- NiAs-type SnCu (space group P63/mmc), under biaxial strain of -2.4% in the (10-10) plane: r2SCAN volume 18.2 Å^3/atom [experimental value: unstrained SnCu (P63/mmc): volume 19.33 Å³/atom (diffraction)]
- TiNb2 (space group Cmcm): BLYP volume 18.4 Å^3/atom
- ZrVO4 (space group Pc): MACE-MPA-0 (machine-learned potential) volume 11.3 Å^3/atom
- Si5C3 (space group R3m): PBEsol volume 12.2 Å^3/atom